Experiment gives PbF2 (Fm-3m) a volume of 17.46 Å³/atom (diffraction). At the RPBE level, fluorite-type PbF₂ shows a V/N of 19 Å^3/atom.
According to rigid-ion Morse (force field), BaSc2SnO6 in R32 (at 16 GPa) has a V/N of 12 Å^3/atom.
According to DFT-r2SCAN, orthorhombic Ti₂ZrNbGe₂Si₆ in #21 has a V/N of 15 Å^3/atom.
According to PET-OMAD-S (machine-learned potential), rhombohedral Zr₃Si₃N₈ in #166 (under uniaxial strain of +1% in the [11-20] direction) has a V/N of 11 Å^3/atom.